Computed values

## ordered Cd₀.₅Hg₀.₅Se₀.₇₅Te₀.₂₅ in P3m1
Stillinger-Weber (force field) results
G_VRH: 21.21 GPa
Hill-averaged Young's modulus: 55.59 GPa
elastic modulus C11: 77.78 GPa
elastic modulus C12: 35.52 GPa
elastic modulus C13: 32.29 GPa
elastic modulus C33: 83.64 GPa

## plutonium monosilicide (PuSi) in Pnma
DFT (LDA) results
magnetic moment: 2.8 Bohr magnetons per atom
measured: saturation moment per atom 0.165 μB (saturation magnetisation)

## Sn₂CdS₃ (tin cadmium sulfide) in Cmmm, Amm2 order
MACE-MPA-0 (machine-learned potential) results
energy relative to the ordered I4/mmm structure: 13.78 meV atom⁻¹

## CdScSbS in R3m, on the lattice of CdInSbS
DFT-PBEsol results
average nearest-neighbour interatomic distance: 2.574 Å
mean bond length between the Sc site and its 4 nearest neighbours: 2.699 Å

## Au-Co-In compound Au₃CoIn₂ in P3m1
PET-OMat-S (machine-learned potential) results
elastic modulus C11: 77.23 GPa
elastic modulus C12: 79.76 GPa
elastic modulus C13: 91.15 GPa
elastic modulus C33: 149.3 GPa
elastic modulus C44: 28.79 GPa

## TlSbSeTe in R3m
DFT-HSE06 results
calculated VBM–CBM gap: 0.4 eV

## wurtzite zinc telluride
PBEsol+D3 results
average electron effective mass: 0.09 m0
measured: ZnTe (F-43m): electron mass 0.13 m_e

## InYO₂ (indium yttrium oxide) in Cccm
MACE-MPA-0 (machine-learned potential) results
lowest ω_opt(Γ) (< 0 if imaginary): -188.8 1/cm

## Fe₂SbO in Imma
PBEsol+DMFT results
largest long-lived d-shell local moment in the paramagnetic state: 2.208 Bohr magnetons
max. d-shell μ_inst: 2.576 Bohr magnetons

## Mn2O3 in R-3
DFT-PBEsol results
mean atomic volume: 9 Å³ per atom
measured: Mn2O3 (Ia-3): volume 10.43 Å³/atom (diffraction)

## thiourea (CH₄N₂S) in Pnma, at 6 GPa
SG4 results
average electron effective mass: 1.18 m0

## C₄Br₂F₆Te in C2/c, at 1.5 GPa
vdW-DF2 results
direction-averaged hole mass m_h (harmonic mean): 1.805 m0

## Hf₂SnS₄Te₂ in P3m1, -2.4% biaxial strain in the (0001) plane, other dimensions held
rev-vdW-DF2 results
average DOS within approximately ±0.2 eV of the Fermi level: 0.380 states/eV per atom
strain energy: 11.38 meV atom⁻¹
mean in-plane stress σ_∥ (positive = tensile): -2.622 GPa

## MgCu₂WN₄ (magnesium copper tungsten nitride) in I-42m, +3% uniaxial strain along [100]
v2-sregTM results
average DOS within approximately ±0.2 eV of the Fermi level: 0.690 states/eV per atom

## Ta-W compound Ta₅W₄ in P-3m1
DFT-PBEsol results
calculated VBM–CBM gap: 0.0 eV

## CdMn₂SSe₂ in Imm2
DFT-r2SCAN results
remark: not the ground state
mean atomic volume: 26 Å³ per atom